* orthorhombic In3AgCu2Mg6Ba3 (Fmm2): PET-OMAD-S (machine-learned potential) (remark: doubtful: it relaxed to a cell whose proportions differ from the given one's by over 8%) energy of formation -0.2 eV/atom
* cubic AlV4Se8 (F-43m), substitutional tin impurity at the vanadium site, 1 out of 8: r2SCAN (remark: doubtful: the cells may be in different spin or electronic states, so their differences needn't come from the stated change) lattice constant a 10.45 Å, change in volume per atom 7.269 %
* rhombohedral MnBaS2O8 (R-3), neutral oxygen vacancy (4-fold site), simulation box of 36 atoms: r2SCAN net spin moment of the cell 15 μB, largest spin moment on one atom 4.443 μB
* (11-20) rhombohedral Pt6Ba2GeAs surface (R-3m), d_slab = 10.0 Å: PBEsol work function 4.4 eV
* rock-salt InP (Fm-3m), Ge substituting for P, 1 in 16: HSE06 substitution energy 0.8 eV
* (0001) rhombohedral Al4Ni2Co surface (R-3m), d_slab = 6.5 Å: PBEsol density of states within about 0.2 eV of the Fermi level 0.273 states/eV per atom
* orthorhombic In7Ag4Au (Amm2), neutral interstitial boron, simulation box of 24 atoms: HSE06 density of states within about 0.4 eV of the Fermi level 0.297 states/eV per atom
* monoclinic ZnInLaTe2Se (Pm): AM05 hole mass (harmonic mean over directions) 0.615 m_e
* triclinic Ti2AgLi3K4S8 (P1): r2SCAN mean distance from Li to its 3 nearest neighbours 2.483 Å
* Pt2GeSn (Pmmn): HSE06 computed band gap 0.0 eV
* TiRhAs (F-43m), (110) surface, 8.2 Å film: LDA ionization energy 4.4 eV
* Mg3BN3 (P4/mmm): HSE12 computed widest gap near the Fermi level 1.719 eV, computed gap between filled and empty levels 1.719 eV
* monoclinic trivanadium tetrasulfide (C2/m): PET-OMat-S (machine-learned potential) volume 16 Å³/atom; vs measured: volume 15.62 Å³/atom (diffraction)
* (100) orthorhombic Cs2Te3 surface (Immm), d_slab = 6.6 Å: LDA (remark: doubtful: it includes the strain energy of another functional's geometry) surface energy 0.5 J/m2
* rhombohedral gallium(II) telluride (R-3m), nanosheet, 1-layer: rVV10 cleavage energy 0.3 J/m2
* rhombohedral InRh4Hf3 (R-3m), neutral hafnium vacancy (8-fold site), simulation box of 32 atoms: r2SCAN mean outward shift of the defect site's first shell of neighbours 0.085 Å, largest shift of a host atom 0.139 Å
* rhombohedral ZrCaN2 (R-3m), neutral interstitial hydrogen, 28 atoms per supercell, pure elements as reference: HSE06 (remark: doubtful: it includes the strain energy of another functional's geometry) defect formation energy 1.0 eV
* Sn2PtSe6 (C2/m): HSE06 computed smallest direct gap 1.595 eV
* monoclinic TlLa2NaSe4 (P2/m): PBEsol mean distance from Se to its 6 nearest neighbours 3.099 Å
* trigonal Ta2SrBa3O9 (P-3m1): r2SCAN volume 16 Å³/atom; vs measured: Ta2SrBa3O9 (P63/mmc): volume 16.34 Å³/atom (diffraction)
* (110) cubic WCaRa2O6 surface (Fm-3m), d_slab = 6.0 Å: HSE06 computed band gap 3.6 eV
* barium magnesium fluoride, slab model of the (010) surface, ~7 Å thick: HSE06 computed smallest direct gap 8.704 eV
* tetragonal Pt5Ca2P2 (P4/mmm): HSE06 density of states within about 0.4 eV of the Fermi level 0.251 states/eV per atom
* Cs5CuSb2 (R-3m): optB88-vdW energy of formation -0.6 eV/atom
* monoclinic Sc4Y3LaO12 (Pm), substitutional titanium impurity at the scandium site (site 1 of 2), 1 out of 8: PBEsol net spin moment of the cell 1 μB, largest spin moment on one atom 0.597 μB
* tetragonal ZnMg5O6 (P-4m2), substitutional nitrogen impurity at the oxygen site (site 1 of 3), 1 out of 12: r2SCAN net spin moment of the cell 1 μB, largest spin moment on one atom 0.520 μB
* trigonal TiP2O6F2 (P-3), nanosheet, 1-layer: rVV10 cleavage energy 0.2 J/m2
* TiHfS2Se2, substitutional tantalum impurity at the hafnium site in a sheet, 1 out of 6: r2SCAN work function 5.3 eV
* CsLaPbF6 (P321): PBEsol (remark: doubtful) hole mass (harmonic mean over directions) 3.890 m_e
* (100) monoclinic AlPd8Fe2 surface (C2/m), d_slab = 13.2 Å: r2SCAN density of states within about 0.2 eV of the Fermi level 0.552 states/eV per atom, spin polarisation near the Fermi level -50.65 %, largest spin moment on one atom 3.562 μB
* tetragonal V2S (P4/nmm), nanosheet, 3-layer-thick film: HSE06+D3(BJ) density of states within about 0.2 eV of the Fermi level 0.514 states/eV per atom
* monoclinic CdCu2SiS2Se2 (C2), substitutional bismuth impurity at the cadmium site, 1 out of 4: RS-DDH (remark: doubtful: the k-mesh, or the interpolation on it, may be too coarse) computed widest gap near the Fermi level 0.754 eV, net spin moment of the cell 0.500 μB, largest spin moment on one atom 0.140 μB